r2SCAN+U+rVV10 shifted to the HSE06 gap run on KMnICl2 [No. 11] finished: refractive index n for 589 nm light polarised almost normal to the a–b plane = 1.76, refractive index at 589 nm in a direction 3° from the b axis = 1.77, refractive index n at 4° from [100] (λ = 589 nm) = 1.83
r2SCAN shifted to the HSE06 gap run on maricite-type AgMgVO4 finished: refractive index na at 589 nm = 2.12, b-axis refractive index at 589 nm = 2.25, index of refraction for c-polarized light (589 nm) = 2.19
r2SCAN+rVV10 shifted to the HSE06 gap run on C17H15BrO4 [P-1] finished: refractive index n at 15° from [100] (λ = 589 nm) = 1.65, principal index of refraction at λ = 589 nm with vibration direction 17° from c = 1.71, RI (λ = 589 nm, close to the ac-plane normal) = 1.95
r2SCAN shifted to the HSE06 gap run on lanthanum bismuth oxide LaBiO3 [No. 14] finished: refractive index along a* (λ = 589 nm) = 2.26, index of refraction for c-polarized light (589 nm) = 2.36, b-axis refractive index at 589 nm = 2.43
r2SCAN+rVV10 shifted to the HSE06 gap run on ZrHSeCl [No. 160] finished: ordinary-ray index of refraction at a wavelength of 589 nm = 3.06, index of refraction for c-polarized light (589 nm) = 2.60
r2SCAN+rVV10 shifted to the HSE06 gap run on (H3O)Sc(H5O2)F5·2H2O [No. 7] finished: b-axis refractive index at 589 nm = 1.41, refractive index at 589 nm for light polarized almost perpendicular to the bc plane = 1.42, principal index of refraction at λ = 589 nm with vibration direction 8° from c = 1.43
r2SCAN shifted to the HSE06 gap run on PbCd3(CO3)4 [No. 155] finished: ordinary-ray index of refraction at a wavelength of 589 nm = 1.88, index of refraction for c-polarized light (589 nm) = 1.68
r2SCAN shifted to the HSE06 gap run on potassium lithium hafnium oxide KLiHfO3 [No. 63] finished: refractive index na at 589 nm = 1.88, b-axis refractive index at 589 nm = 1.76, index of refraction for c-polarized light (589 nm) = 1.83
r2SCAN+rVV10 shifted to the HSE06 gap run on Nb4H3S8 [No. 187] finished: ordinary-ray index of refraction at a wavelength of 589 nm = 3.45, index of refraction for c-polarized light (589 nm) = 2.88
r2SCAN+U+rVV10 shifted to the HSE06 gap run on potassium thallium chromium chloride K2TlCrCl6 [No. 14] finished: refractive index n at 6° from [100] (λ = 589 nm) = 1.91, refractive index n for 589 nm light polarised almost normal to the a–b plane = 1.92, b-axis refractive index at 589 nm = 1.93
r2SCAN+U shifted to the HSE06 gap run on TiP3O9 [Cc] finished: b-axis refractive index at 589 nm = 1.63, principal index of refraction at λ = 589 nm with vibration direction 48° from c = 1.65, refractive index n at 11° from [100] (λ = 589 nm) = 1.66
r2SCAN shifted to the HSE06 gap run on Rb2ThMo3O12 [C2/c] finished: b-axis refractive index at 589 nm = 1.98, principal index of refraction at λ = 589 nm with vibration direction 32° from c = 1.98, refractive index n at 17° from [100] (λ = 589 nm) = 2.01
r2SCAN shifted to the HSE06 gap run on Cu2O(AsO4) [No. 7] finished: b-axis refractive index at 589 nm = 2.38, refractive index n for 589 nm light polarised almost normal to the a–b plane = 2.99, refractive index n at 5° from [100] (λ = 589 nm) = 3.12
r2SCAN shifted to the HSE06 gap run on lanthanum strontium aluminate [No. 107] finished: ordinary-ray index of refraction at a wavelength of 589 nm = 1.96, index of refraction for c-polarized light (589 nm) = 1.99; vs experiment: SrLaAlO4 (alloy, I4/mmm): refractive index = 1.9754 (in the basal plane, ellipsometry at 488 nm), refractive index = 1.996 (along c, ellipsometry at 488 nm)
r2SCAN shifted to the HSE06 gap run on Ag2HgTcF8 [P2/m] finished: refractive index n at 41° from [100] (λ = 589 nm) = 1.68, b-axis refractive index at 589 nm = 1.74, principal index of refraction at λ = 589 nm with vibration direction 44° from c = 1.82
r2SCAN+rVV10 shifted to the HSE06 gap run on lithium yttrium borohydride [No. 111] finished: ordinary-ray index of refraction at a wavelength of 589 nm = 1.65, index of refraction for c-polarized light (589 nm) = 1.61